Calculated properties

1. PaTc2Sn in Fm-3m: DFT-r2SCAN ρ 12.20 g cm⁻³, cohesion energy 5.78 eV atom⁻¹, density of states at the Fermi level 0.71 per eV per atom
2. GaFe$_3$Mn$_6$ in I4$_1$md, no. 109: DFT-r2SCAN E$_f$ 0.0 eV atom⁻¹
3. Ru2Br5Cl13 in P1: r²SCAN+rVV10 E$_f$ -0.4 eV atom⁻¹
4. lithium alanate (LiAlH$_4$) in Cc, no. 9: DFT-r2SCAN net spin moment 0.0 μB per atom
5. Lu$_{10}$O$_{23}$Se$_4$ in P1, no. 1: DD-r²SCANH with spin-orbit coupling E$_g$^dir − E$_g$ (DD-r2SCANH) 0.01 eV
6. TmMg2Ir4B in P2/m, #10: DFT-r2SCAN E$_f$ -0.6 eV atom⁻¹
7. Cs$_7$Te$_2$O$_6$I$_3$ in P-3, no. 147: DFT-r2SCAN calculated energy band gap 4.3 eV
8. 2H-NbS2 in P63/mmc: optB86b-vdW volume per atom 20 Å^3/atom
9. MnPbSrO$_4$ in I4mm, no. 107: r²SCAN+rVV10 maximum local moment m$_{max}$ 2.41 μ_B, magnetisation μ$_{0M}$ 0.00 T, lowest energy among non-FM spin configurations, referenced to FM -41.7 meV per magnetic atom
10. potassium trifluorocobaltate(II) (KCoF$_3$) in I4/mcm, no. 140: DFT-r2SCAN ρ 3.88 g cm⁻³, signed distance to the hull of all other phases (positive above) 18 meV atom⁻¹, cohesion energy 4.25 eV atom⁻¹ [measured: KCoF3 (cubic perovskite, Pm-3m): density 3.821 g/cm³ (298 K, X-ray density)]
11. Ni3Fe3O8 in C2/m: DFT-r2SCAN maximum local moment m$_{max}$ 3.82 μ_B, magnetisation μ$_{0M}$ 0.17 T, lowest energy among non-FM spin configurations, referenced to FM -147 meV per magnetic atom
12. TcNbO$_4$ in P-42$_1$m, no. 113: DFT-r2SCAN ρ 6.25 g cm⁻³, signed distance to the hull of all other phases (positive above) 0 meV atom⁻¹, cohesion energy 6.32 eV atom⁻¹
13. CrTiAs in P-62m, no. 189: DFT-r2SCAN volume per atom 15 Å^3/atom
14. rhombohedral CrCl3 in R-3, double counting: following, kelvin: 600: PBEsol+DMFT at 600 K, paramagnetic PM-phase electronic gap within DMFT 1.8 eV, largest screened local moment along one axis from paramagnetic DMFT 3.0 μ_B, largest DMFT instantaneous local moment m$_{inst}$ along the spin quantisation axis 3.21 μ_B [measured: CrCl3 (R-3): optical gap 1.76 eV (single crystal, low-temperature absorbance)]
15. P$_3$N$_3$Br$_8$ in Cm, no. 8: r²SCAN+rVV10 E$_f$ -0.3 eV atom⁻¹
16. magnesite (magnesium carbonate) in R-3c, no. 167: DFT-r2SCAN bulk modulus 117 GPa [measured: bulk modulus 108 GPa (calcite-type rhombohedral, 300 K, powder XRD in diamond-anvil cell)]